r2SCAN meta-GGA run on Ta2NbV3Mn6 [Cmmm] finished: calculated density = 10.03 g/cm^3, average nearest-neighbor distance ⟨dNN⟩ = 2.538 Å, cell parameter a = 4.178 Å, unit-cell edge length b = 12.56 Å, c = 5.915 Å, mean interatomic distance between niobium and its 14 nearest neighbouring atoms = 2.758 Å
r2SCAN meta-GGA run on Hf2MoFe [Fm-3m] finished: calculated density = 12.67 g/cm^3, average nearest-neighbor distance ⟨dNN⟩ = 2.788 Å, cell parameter a = 6.438 Å, average Hf-site bond length (8 nearest neighbors) = 2.788 Å
r2SCAN+D3(BJ) run on NiSe2 [P-3m1] finished: calculated density = 6.707 g/cm^3, average nearest-neighbor distance ⟨dNN⟩ = 2.381 Å, cell parameter a = 3.542 Å, c = 4.936 Å, average Se-site bond length (3 nearest neighbors) = 2.381 Å [measured: NiSe2 (Pa-3): density 6.7948 g/cm³ (300 K)]
r2SCAN meta-GGA run on Cu2HgPbS4 [I-42m] finished: calculated density = 6.200 g/cm^3, average nearest-neighbor distance ⟨dNN⟩ = 2.371 Å, cell parameter a = 5.628 Å, c = 11.21 Å, average Pb-site bond length (4 nearest neighbors) = 2.605 Å
DFT (PBEsol) run on Ba2Au2Ag2Sn3Ge [C2] finished: calculated density = 8.753 g/cm^3, average nearest-neighbor distance ⟨dNN⟩ = 2.848 Å, cell parameter a = 6.739 Å, unit-cell edge length b = 11.05 Å, c = 6.692 Å, angle between the a and c axes of the conventional cell = 90.04 degrees
r2SCAN meta-GGA run on Li2BaSe2 [P-3m1] finished: calculated density = 4.015 g/cm^3, average nearest-neighbor distance ⟨dNN⟩ = 2.703 Å, cell parameter a = 4.458 Å, c = 7.428 Å, average Se-site bond length (4 nearest neighbors) = 2.674 Å
r2SCAN meta-GGA run on AlB2P3 [P3m1] finished: calculated density = 2.711 g/cm^3, average nearest-neighbor distance ⟨dNN⟩ = 2.029 Å, cell parameter a = 3.409 Å, c = 8.614 Å, average first-shell bond length around the P site = 2.041 Å
r2SCAN meta-GGA run on CaIrAu [Imma] finished: calculated density = 12.34 g/cm^3, average nearest-neighbor distance ⟨dNN⟩ = 2.839 Å, cell parameter a = 5.314 Å, unit-cell edge length b = 5.613 Å, c = 7.747 Å, average Au-site bond length (12 nearest neighbors) = 2.974 Å
r2SCAN meta-GGA run on V3FeO6 [R3] finished: calculated density = 5.072 g/cm^3, average nearest-neighbor distance ⟨dNN⟩ = 1.956 Å, cell parameter a = 5.017 Å, c = 13.73 Å, mean interatomic distance between iron and its 6 nearest neighbouring atoms = 2.087 Å, mean interatomic distance between vanadium and its 6 nearest neighbouring atoms = 1.997 Å
r2SCAN meta-GGA run on Ti2IrSi5 [C222] finished: calculated density = 6.516 g/cm^3, average nearest-neighbor distance ⟨dNN⟩ = 2.512 Å, cell parameter a = 4.947 Å, unit-cell edge length b = 8.113 Å, c = 5.441 Å, average Si-site bond length (12 nearest neighbors) = 2.701 Å
r2SCAN meta-GGA run on tetragonal LaVO4 [I41/amd] finished: calculated density = 4.623 g/cm^3, average nearest-neighbor distance ⟨dNN⟩ = 1.841 Å, cell parameter a = 7.462 Å, c = 6.550 Å, mean interatomic distance between lanthanum and its 8 nearest neighbouring atoms = 2.511 Å [measured: a = 7.457, c = 6.548 Å (powder)]
r2SCAN meta-GGA run on Ba2Cd2Au4ZnHg [C222] finished: calculated density = 10.22 g/cm^3, average nearest-neighbor distance ⟨dNN⟩ = 2.874 Å, cell parameter a = 6.443 Å, unit-cell edge length b = 12.26 Å, c = 6.390 Å, average Hg-site bond length (8 nearest neighbors) = 3.088 Å